Simulation summary

AuKS$_2$O$_8$ in P-1 was studied in HSE06 hybrid DFT (remark: doubtful: it includes the strain energy of another functional's geometry), where its heat of formation equals -1.29 eV/atom.
Within r2SCAN meta-GGA, SnCuCo$_2$ in Fm-3m (remark: without LO-TO splitting) is found to have a highest-frequency Γ mode without LO–TO splitting of 251 cm^-1.
Within r2SCAN meta-GGA, Al$_2$SrS$_4$ in I422 is found to have a C$_{13}$ of 19.84 GPa, a C$_{33}$ of 130.2 GPa, a C$_{44}$ of 26.32 GPa, a VRH Poisson's ratio of 0.237, an aggregate compressional wave velocity V$_P$ of 5.231 km/s and a shear sound speed (polycrystalline) of 3.069 km/s.
EuHg in Pm-3m (started as CsCl type) was studied in r2SCAN meta-GGA, where its average DOS within approximately ±0.4 eV of the Fermi level equals 2.611 states/eV per atom, its near-E$_F$ spin polarization equals 76.22 % and its max. atomic spin moment m$_s$ equals 6.548 μB.
Cs4PtO4 in C2/m was studied in r2SCAN meta-GGA, where its heat of formation equals -1.21 eV/atom.
Within r2SCAN+D3(BJ), MoCl6 in P-31m (at 1 GPa) is found to have an average electron effective mass of 0.91 m_e.
PdMn in P4/mmm (+3% biaxial strain in the (001) plane) was studied in PBEsol+SOC (remark: not the ground state), where its max. atomic spin moment m$_s$ equals 3.881 μB and its highest atom-resolved orbital moment m$_L$ in absolute value equals 0.029 μB. As measured, unstrained PdMn (CuAuI type, P4/mmm) has an ordered moment of 4.4 μB (for Mn, 298 K, neutron diffraction).
Within HSE06 hybrid DFT, TiLi$_2$Na$_2$S$_2$O$_2$ in C2/m (at 8 GPa) is found to have a calculated direct band gap of 1.072 eV and a median energy of optical transitions of 6.024 eV.
Within HSE06 hybrid DFT, Al$_2$In$_4$NAs$_5$ in P3m1 (at 1.5 GPa) is found to have a calculated energy gap of 0.00 eV.
Ni$_5$Cd in Cmmm was studied in SevenNet-0 (machine-learned potential), where its lowest ω$_{opt}$(Γ) (< 0 if imaginary) equals 88.24 cm^-1.
Within revTPSS, PtMo in Pmma is found to have a calculated energy gap of 0.00 eV.
Within LDA (VWN), AlInPAs in I4$_1$md is found to have an average DOS within approximately ±0.2 eV of the Fermi level of 0.390 states/eV per atom.
Within r2SCAN meta-GGA, alpha-VSr$_2$O$_4$ (+1.5% biaxial strain in the (001) plane) is found to have a volume per atom of 13.4 A^3/atom. When unstrained VSr2O4 (I4/mmm) is measured, the volume is 13.22 Å³/atom (diffraction).
VBaSSe$_2$ in Amm2 (no spin) was studied in HSE06 hybrid DFT (remark: doubtful), where its calculated direct band gap equals 0.648 eV.
Within DFT (PBEsol), a sheet of CrPS4 is found to have a max. atomic spin moment m$_s$ of 2.607 μB.
Ni$_2$GeSi in P2$_1$/m was studied in DFT (PBEsol), where its volume per atom equals 12.5 A^3/atom.